Calculated properties

MACE-MPA-0 (machine-learned potential) run on TaFe2Rh [I4/mmm] finished: bulk modulus B = 180 GPa
DFT-r2SCAN run on InGa5B2Sb8 [No. 160], uniaxially strained by -1% along [11-20] finished: a = 4.222 Å, length of lattice vector c = 83.64 Å, density ρ = 5.668 g/cc, mean nearest-neighbor separation = 2.522 Å, shortest bond length from Ga to its first coordination sphere = 2.603 Å, maximum distance from Ga to its first-shell neighbors = 2.646 Å
DFT-r2SCAN run on BaSrAlTaO6 [No. 216] finished: bulk modulus B = 184 GPa
DFT-HSE06 run on Ru5Pt [No. 189] finished: mean density of states in a window of roughly ±0.2 eV centred on EF = 0.526 states/eV per atom, Hill-averaged shear modulus GH = 195.2 GPa, Young's modulus E in the Hill approximation = 494.7 GPa, second-order elastic constant C11 = 642.5 GPa, second-order elastic constant C12 = 208.9 GPa, second-order elastic constant C13 = 189.7 GPa
DFT-r2SCAN run on Zr3MoAu2 [No. 123], same cell size and shape as Zr3MoRh2 finished: mean density of states in a window of roughly ±0.2 eV centred on EF = 0.833 states/eV per atom, orientationally averaged unscreened plasma frequency = 4.597 eV, intraband plasma frequency ωp (E ∥ ab) = 4.682 eV, intraband plasma frequency ωp (E ∥ c) = 4.421 eV, ρ0λ averaged over transport directions = 10.70 10⁻¹⁶ Ω m², ρ0λ within the basal plane = 10.26 10⁻¹⁶ Ω m²
SCAN run on CaRhSi [No. 129] finished: atomic volume = 19.4 Å³ per atom
TM run on ScGaN2 [No. 1] finished: atomic volume = 13.0 Å³ per atom
DD-RSH-CAM run on Cs4OBrI [No. 107] finished: calculated minimum direct band gap = 3.817 eV
MS0 run on monoclinic InTaO4, shear strain of +4.5% between the [100] and [010] directions finished: calculated bandgap energy = 4.09 eV
r2SCAN+D3(BJ) run on KNbSe3 [No. 148] (remark: doubtful) finished: static εr = 13.8
DFT-PBEsol run on AlGa3N3P [Cm] finished: lowest Γ-point phonon frequency excluding acoustic modes (imaginary reported as negative) = 99.12 cm-1
DFT-HSE06 run on MoCr8 [No. 139] finished: mean density of states in a window of roughly ±0.2 eV centred on EF = 0.435 states/eV per atom
vdW-DF-C09 run on In5As4Sb [No. 160], under 1.5 GPa pressure finished: atomic volume = 29.3 Å³ per atom
r2SCAN-L run on Y2ZnGa [No. 38] (remark: doubtful: it includes the strain energy of another functional's geometry) finished: E_f = -0.52 eV atom⁻¹
r2SCAN+rVV10 run on Ag4CaSb2 [No. 166] finished: calculated bandgap energy = 0.00 eV
PET-OMAD-S (machine-learned potential) run on Cd6S5Se [R3m] finished: Hill-averaged shear modulus GH = 16.18 GPa, Young's modulus E in the Hill approximation = 44.44 GPa, second-order elastic constant C11 = 82.38 GPa, second-order elastic constant C12 = 50.61 GPa, second-order elastic constant C13 = 42.60 GPa, second-order elastic constant C33 = 91.68 GPa
DFT-r2SCAN run on cubic double perovskite Sr2AlNbO6, uniaxially strained by +4.5% along [111] (remark: doubtful: two programs disagree under PBEsol) finished: lowest Γ-point phonon frequency excluding acoustic modes (imaginary reported as negative) = 25.04 cm-1
DFT-r2SCAN run on LuAu4 [No. 139] finished: E_f = -0.52 eV atom⁻¹
HSE06+D3(BJ) run on La2CCl2 [P-3m1], on the lattice of Gd2CCl2 finished: lowest Γ-point phonon frequency excluding acoustic modes (imaginary reported as negative) = -229.5 cm-1
WC run on Ir2RhCu [No. 25] finished: mean density of states in a window of roughly ±0.2 eV centred on EF = 1.046 states/eV per atom, mean carrier speed at the Fermi energy = 3.395 10⁵ m/s
DFT-HSE06 run on Sc5Co4Ni [No. 123], uniaxially strained by +2.4% along [100] (remark: doubtful: the cells may be in different spin or electronic states, so their differences needn't come from the stated change) finished: atomic volume = 16.7 Å³ per atom
PET-MAD-S 1.6 (machine-learned potential) run on Ga3B2As4Sb [Cm] finished: lowest Γ-point phonon frequency excluding acoustic modes (imaginary reported as negative) = 70.13 cm-1
r2SCAN+rVV10 run on Ir2Ni4In2BC [I4/mmm] finished: mean density of states in a window of roughly ±0.2 eV centred on EF = 0.518 states/eV per atom
vdW-DF-cx run on NaAlAsH [No. 186] finished: E_f = -0.42 eV atom⁻¹
DFT-r2SCAN run on HfTa3C2As2 [P3m1] finished: a = 3.347 Å, length of lattice vector c = 11.96 Å, density ρ = 12.80 g/cc, mean nearest-neighbor separation = 2.343 Å
TASK run on Ca2MoSeO8 [I-4] (remark: doubtful) finished: electron band mass = 7.28 m₀
DFT (LDA) run on ZrMo3C4 [No. 139] finished: mean density of states in a window of roughly ±0.2 eV centred on EF = 0.565 states/eV per atom
DFT-r2SCAN run on K2Li4LaAcAs4 [No. 12], +1% (001) biaxial strain finished: a = 19.27 Å, cell parameter along the b axis = 4.536 Å, length of lattice vector c = 7.769 Å, density ρ = 4.142 g/cc, mean nearest-neighbor separation = 2.831 Å, shortest bond length from La to its first coordination sphere = 3.181 Å
DFT-PBEsol run on MoCuAl4 [No. 166] finished: mean density of states in a window of roughly ±0.2 eV centred on EF = 0.480 states/eV per atom, Hill-averaged shear modulus GH = 28.24 GPa, Young's modulus E in the Hill approximation = 78.00 GPa, second-order elastic constant C11 = 122.4 GPa, second-order elastic constant C12 = 92.79 GPa, second-order elastic constant C13 = 100.1 GPa
CHGNet 0.3.0 (machine-learned potential) run on NbPt2 [No. 71], uniaxially strained by +3% along [010] finished: atomic volume = 16.3 Å³ per atom; vs expt.: unstrained NbPt2 (Immm): volume = 15.60 Å³/atom (diffraction)
DFT-PBEsol run on Mg2Zn2S3Se [No. 156], uniaxially strained by +1% along [11-20] finished: lowest Γ-point phonon frequency excluding acoustic modes (imaginary reported as negative) = 39.63 cm-1, average ε∞ = 5.322, static refractive index n(0) averaged over directions = 2.307
DFT-r2SCAN run on V5Ir [No. 65] (remark: without LO-TO splitting) finished: highest phonon wavenumber at q = 0 (without LO–TO splitting) = 337 cm-1